Calculated properties

crystal	space group	functional	bulk modulus K [GPa]	observed
CdO	Fm-3m	DFT (LDA)	163	bulk modulus = 150 GPa (powder, high-pressure X-ray diffraction)
ZnSe (zinc selenide)	-	PET-OMAD-S (machine-learned potential)	62	bulk modulus = 62.4 GPa (zincblende)
CsCl-type CuPd	-	DFT-PBEsol	186	-
intermetallic NiRhAl	No. 156	DFT (r2SCAN)	196	-